| compound | symmetry | system | theory | remark | result | experimental value |
|---|---|---|---|---|---|---|
| Sc2GaBAl4N8 | I-4m2, tetragonal | - | PET-OMat-S (machine-learned potential) | doubtful: the cell and its end members may not have kept one structure | energy of mixing from ScGaAl2N4 and ScBAl2N4 in the P-42m structure 35.27 meV/atom | - |
| IrO2 | P4_2/mnm, tetragonal | (100) facet, 9.0 Å film | DFT-PBEsol | - | surface energy 2.27 J/m2 | - |
| MoRu | P-6m2, hexagonal | - | DFT-PBE | - | density of states within about 0.2 eV of the Fermi level 0.895 states/eV per atom; mean Fermi velocity 5.185 10⁵ m/s | - |
| HfTiO4 | I41/amd | (110) surface, 4.8 Å film | DFT-PBEsol | - | electron affinity 4.38 eV | - |
| BaMn2P2 | I4/mmm | (101) surface, 3.6 Å film | PET-OMat-S (machine-learned potential) | - | surface energy 1.09 J/m2 | - |
| AuCu2 | P-3m1 | (11-20) surface, 4.1 Å film | DFT-PBE | - | density of states within about 0.2 eV of the Fermi level 0.329 states/eV per atom | - |
| Sn3N4 | P31c | neutral Sn vacancy (site 1 of 2), 28-atom cell, N-rich | LAK | doubtful: it includes the strain energy of another functional's geometry | formation energy 8.64 eV | - |
| SnGe4Se2Te3 | Cm, monoclinic | (010) facet, 4.1 Å film | DFT (LDA) | - | electron affinity 4.16 eV | - |
| ZnSiN2 | R3m, rhombohedral | under -1.2% of biaxial strain in the (0001) plane (on the ordered crystal's own axes) | DFT-PBE | - | theoretical widest gap near the Fermi level 0.785 eV; theoretical gap between filled and empty levels 0.785 eV | - |
| ScAl3N4 | Pm-3m, cubic | O substituting for N (O_N) (next to 6 Al), 25% O | DFT-PBE | doubtful | net spin moment of the cell 0.114 μB; largest spin moment on one atom 0.025 μB | - |
| ZrTiSi4 | C2/m, monoclinic | (110) facet, 7.0 Å film | SevenNet-0 (machine-learned potential) | - | surface energy 1.71 J/m2 | - |
| MgCdZn2Te4 | Cm, monoclinic | (010) facet, 4.4 Å film | LAK | - | ionization energy 5.62 eV | - |
| MgZnSe2 | R-3m, rhombohedral | - | MACE-MPA-0 (machine-learned potential) | - | bulk modulus 67 GPa | - |
| InAlN2 | R-3m | - | DFT (LDA) | - | theoretical band gap 1.74 eV | Al0.5In0.5N (alloy, wurtzite, P63mc): optical gap 2.56 eV (film, sputtered on sapphire, degenerate n-type 10^20-10^21 cm-3, Burstein-Moss shifted) |
| SnGe | P6_3mc, hexagonal | - | PBE+D3(BJ) | doubtful | density of states within about 0.2 eV of the Fermi level 0.035 states/eV per atom | - |
| rock-salt InTe | - | - | DFT-PBE | - | volume 30.9 Å³/atom | volume 29.22 Å³/atom (diffraction) |